First-principles data

Crystal	Space group	Case	measured	Functional	Remark	Result
BiHfSrKO6	F-43m	+1.5% biaxial strain in the (001) plane	-	HSE06@PBE	-	calculated smallest direct gap 3.121 eV
AlGaInN3	Cc	-	-	DFT (PBEsol)	doubtful	hole mass (harmonic mean over directions) 0.418 m_e
Mn2YO4	R-3m	-	-	SevenNet-l3i5 (machine-learned potential)	-	energy relative to the C2/c structure 32.36 meV/atom
NbTaTiC3	P3m1	+2.25% biaxial strain in the (10-10) plane, other dimensions held	-	DFT-LDA	-	mean distance to the nearest neighbour 2.192 Å; shortest distance from Ti to its first shell of neighbours 2.170 Å; longest distance from Ti to its first shell of neighbours 2.223 Å
Zn2SSe	P-4m2	+1.6% biaxial strain in the (110) plane	-	Stillinger-Weber (force field)	-	volume 21.8 Å³/atom
FeMnP2Te6	-	isolated sheet	-	optB86b-vdW	-	net magnetic moment 0.48 μB/atom
CoFe2O4	Fd-3m	at 20 GPa	CoFe2O4 (inverse spinel, Fd-3m) at ambient pressure: saturation moment per atom = 0.529 μB (extrapolated to 0 K)	DFT (PBEsol)	-	net magnetic moment 0.71 μB/atom
ordered Al0.75Sc0.25N	P-43m	+1.6% uniaxial strain along [110]	-	PET-MAD-S 1.6+D3(BJ) (machine-learned potential)	-	energy relative to the unstrained cell 2.116 meV/atom; uniaxial stress, positive in tension 3.745 GPa
δ-MoN	P63mc	-	a = 5.725, c = 5.608 Å (hexagonal, superstructure cell with doubled axes); MoN (phase not stated): density = 9180 kg/m³, or 9.18 g/cm³	DFT (PBE)	-	lattice constant a 5.753 Å; lattice constant c 5.661 Å; density 9.002 g/cm³; mean distance to the nearest neighbour 2.148 Å; shortest distance from N to its first shell of neighbours 2.132 Å; longest distance from N to its first shell of neighbours 2.229 Å
ferroelectric orthorhombic hafnium dioxide	-	-	HfO2 (P21/c): band gap = 5.9 eV	DFT (PBE)	-	calculated band gap 4.42 eV
NaAgCuF4	Pc	-	-	MS2	-	largest spin moment on one atom 0.767 μB
WMo3Se2Te6	Imm2	+0.75% shear strain between [001] and [100]	-	rVV10	-	energy relative to the unstrained cell 0.211 meV/atom; shear stress 0.354 GPa
aluminium nitride (AlN)	-	+2.4% biaxial strain in the (11-20) plane	unstrained AlN (P63mc): volume = 10.43 Å³/atom (diffraction)	PBE+D3	-	volume 10.9 Å³/atom
SrSc2NbO6	Pmc21	-	-	r2SCAN meta-GGA	doubtful: it includes the strain energy of another functional's geometry	formation energy -3.28 eV/atom
CoFe3	Cmmm	-	CoFe3 (phase not stated): saturation moment per atom = 2.5 μB (approximate peak value of Fe-Co alloys near this composition)	revPBE	-	net magnetic moment 2.19 μB/atom
aluminium sulphide (Al2S3)	P6_1	at 2 GPa	Al2S3 (P61) at ambient pressure: band gap = 4.1 eV	PBE0@PBE	-	calculated smallest direct gap 5.026 eV